DFT results

ordered Si0.125Ge0.875O2 in P1, #1 was studied in r²SCAN, where its density equals 4.245 g/cm³, its mean distance to the nearest neighbour equals 1.706 Å, its lattice constant a equals 7.333 Å, its lattice constant b equals 7.380 Å, its lattice constant c equals 7.473 Å and its mean distance from Si to its 4 nearest neighbours equals 1.621 Å.
Ga5As3Sb2 in I-4m2 was studied in r²SCAN, where its density equals 5.405 g/cm³, its mean distance to the nearest neighbour equals 2.524 Å, its lattice constant a equals 4.148 Å, its lattice constant c equals 29.18 Å and its mean distance from the Ga site to its 4 nearest neighbours equals 2.537 Å.
Within r²SCAN, V (vanadium) in Fddd, #70 is found to have a density of 6.281 g/cm³, a mean distance to the nearest neighbour of 2.422 Å, a lattice constant a of 2.422 Å, a lattice constant b of 4.982 Å, a lattice constant c of 8.930 Å and a mean distance from the V site to its 10 nearest neighbours of 2.643 Å. As measured, V (Im-3m) has a density of 6.1 g/cm³ (293 K).
Within GGA-PBEsol, cubic perovskite BaRuO3 in Pm-3m is found to have a density of 7.589 g/cm³, a mean distance to the nearest neighbour of 2.150 Å, a lattice constant a of 3.972 Å and a mean distance from the Ru site to its 6 nearest neighbours of 1.986 Å. As measured, it has a = 4.006 Å (powder X-ray diffraction).
InScB2P4 in I-42m was studied in r²SCAN, where its density equals 3.693 g/cm³, its mean distance to the nearest neighbour equals 2.149 Å, its lattice constant a equals 4.784 Å, its lattice constant c equals 11.99 Å and its mean distance from the P site to its 2 nearest neighbours equals 2.017 Å.
NaHSe (sodium hydrogen selenide) in C2, #5 was studied in GGA-PBEsol, where its density equals 2.307 g/cm³, its mean distance to the nearest neighbour equals 1.963 Å, its lattice constant c equals 7.635 Å and its mean distance from the Se site to its first shell of neighbours equals 1.488 Å.
HfTaN2 in I41/amd was studied in r²SCAN, where its density equals 14.53 g/cm³, its mean distance to the nearest neighbour equals 2.224 Å, its lattice constant a equals 4.460 Å, its lattice constant c equals 8.906 Å and its mean distance from the Ta site to its 6 nearest neighbours equals 2.228 Å.
HfTe2 (hafnium ditelluride) in I4/mmm, #139 was studied in rVV10, where its density equals 8.825 g/cm³, its mean distance to the nearest neighbour equals 3.037 Å, its lattice constant a equals 4.414 Å, its lattice constant c equals 16.75 Å and its mean distance from the Hf site to its 5 nearest neighbours equals 3.110 Å.
Al2GeSi in Cm was studied in GGA-PBEsol, where its density equals 3.731 g/cm³, its mean distance to the nearest neighbour equals 2.550 Å, its lattice constant a equals 5.400 Å, its lattice constant b equals 5.168 Å, its lattice constant c equals 5.431 Å and its β of the conventional cell equals 114.7 °.
LuScTi4Co6 in I4/mmm, #139 was studied in r²SCAN, where its density equals 7.370 g/cm³, its mean distance to the nearest neighbour equals 2.594 Å, its lattice constant a equals 4.304 Å, its lattice constant c equals 18.61 Å, its mean distance from Sc to its 14 nearest neighbours equals 2.927 Å and its mean distance from Lu to its 14 nearest neighbours equals 2.929 Å.
Within r²SCAN, Mg5ZnO6 in P31m, #157 is found to have a density of 3.325 g/cm³, a mean distance to the nearest neighbour of 1.966 Å, a lattice constant a of 5.665 Å, a lattice constant c of 5.083 Å, a mean distance from Zn to its 4 nearest neighbours of 1.989 Å and a mean distance from Mg to its 4 nearest neighbours of 1.969 Å.
Within r²SCAN, Ba2AuSb in Amm2 is found to have a density of 6.631 g/cm³, a mean distance to the nearest neighbour of 3.384 Å, a lattice constant a of 5.027 Å, a lattice constant b of 4.682 Å, a lattice constant c of 12.63 Å and a shortest distance from Au to another atom of 3.293 Å.
Within GGA-PBEsol, BaAs2B2O7 in R32 is found to have a density of 4.567 g/cm³, a mean distance to the nearest neighbour of 1.630 Å, a lattice constant a of 4.907 Å, a lattice constant c of 22.01 Å and a mean distance from the As site to its 3 nearest neighbours of 1.792 Å.
Within r2SCAN+D3(BJ), Ti2SnS5Te in P1, #1 is found to have a density of 4.112 g/cm³, a mean distance to the nearest neighbour of 2.452 Å, a lattice constant a of 6.117 Å, a lattice constant b of 6.293 Å, a lattice constant c of 6.970 Å and a mean distance from the Ti site to its 5 nearest neighbours of 2.428 Å.
Within r²SCAN, SnPbSi2O8 in C2/m, #12 is found to have a density of 6.876 g/cm³, a mean distance to the nearest neighbour of 1.842 Å, a lattice constant a of 9.066 Å, a lattice constant b of 5.975 Å, a lattice constant c of 4.549 Å and a β of the conventional cell of 91.69 °.
Sn2Bi2STe4 in R3m, #160 was studied in r2SCAN+rVV10, where its density equals 6.825 g/cm³, its mean distance to the nearest neighbour equals 2.976 Å, its lattice constant a equals 4.312 Å, its lattice constant c equals 54.29 Å and its mean distance from the Sn site to its 3 nearest neighbours equals 2.844 Å.
Within r²SCAN, ordered Ba0.5Sr0.5ScSe3 in Cm, #8 is found to have a density of 4.410 g/cm³, a mean distance to the nearest neighbour of 2.658 Å, a lattice constant a of 14.45 Å, a lattice constant b of 5.446 Å, a lattice constant c of 7.814 Å and a β of the conventional cell of 105.0 °.
Within GGA-PBEsol, BaAgSn in P-6m2 is found to have a density of 6.792 g/cm³, a mean distance to the nearest neighbour of 3.091 Å, a lattice constant a of 4.961 Å, a lattice constant c of 4.174 Å and a mean distance from the Ag site to its 3 nearest neighbours of 2.864 Å.
Ca3La3AlGa2Si3 in C2, #5 was studied in r²SCAN, where its density equals 4.143 g/cm³, its mean distance to the nearest neighbour equals 2.861 Å, its lattice constant a equals 9.395 Å, its lattice constant b equals 11.22 Å, its lattice constant c equals 6.143 Å and its β of the conventional cell equals 102.8 °.
Within r²SCAN, ordered Y2As0.5Sb0.5Bi in Cmmm, #65 is found to have a density of 6.847 g/cm³, a mean distance to the nearest neighbour of 3.050 Å, a lattice constant a of 8.747 Å, a lattice constant b of 12.35 Å, a lattice constant c of 4.356 Å and a mean distance from Sb to its 6 nearest neighbours of 3.159 Å.
MoCuZn in P4mm, #99 was studied in r²SCAN, where its density equals 9.175 g/cm³, its mean distance to the nearest neighbour equals 2.601 Å, its lattice constant a equals 2.613 Å, its lattice constant c equals 11.93 Å and its mean distance from the Cu site to its 12 nearest neighbours equals 2.666 Å.
Sc2Co2MnRuGe4 in C222 was studied in r²SCAN (remark: not the ground state), where its density equals 6.938 g/cm³, its mean distance to the nearest neighbour equals 2.489 Å, its lattice constant a equals 5.541 Å, its lattice constant b equals 10.24 Å, its lattice constant c equals 5.519 Å and its mean distance from the Ru site to its 4 nearest neighbours equals 2.358 Å.
TiIrHgAl in F-43m, #216 was studied in r²SCAN, where its density equals 12.08 g/cm³, its mean distance to the nearest neighbour equals 2.754 Å, its lattice constant a equals 6.359 Å and its mean distance from the Hg site to its 8 nearest neighbours equals 2.754 Å.
1T-nickel ditelluride was studied in r²SCAN, where its density equals 7.461 g/cm³, its mean distance to the nearest neighbour equals 2.582 Å, its lattice constant a equals 3.861 Å, its lattice constant c equals 5.411 Å and its mean distance from the Ni site to its 6 nearest neighbours equals 2.582 Å. Experimentally, it has a density of 7.575 g/cm³ (hexagonal, 300 K) and a = 3.869, c = 5.308 Å (melonite, cadmium iodide type).